Compound & Space group & measured & Method & Volume per atom [A^3/atom] \\
\hline
TiOF2 & I4122 & - & r²SCAN+U & 17 \\
ScAlN2 & R-3m & - & HSE06 & 10 \\
Y₂Ta₂Co₁₅ & R3̄m, rhombohedral & - & r2SCAN & 13 \\
SrGeOSe2 & P212121 & - & HSE06+D3 & 23 \\
KFeO₂ (potassium ferrite) & C2/c, monoclinic & KFeO2 (Pbca): volume 15.55 Å³/atom (diffraction) & r²SCAN+U & 18 \\
Ca3MoO5 & P1 & - & r²SCAN+U & 14 \\
KCuHfTe₂S & Cmcm, orthorhombic & - & r²SCAN+rVV10 & 25 \\
Rb2Fe2O5 & I213 & - & r²SCAN+U & 18 \\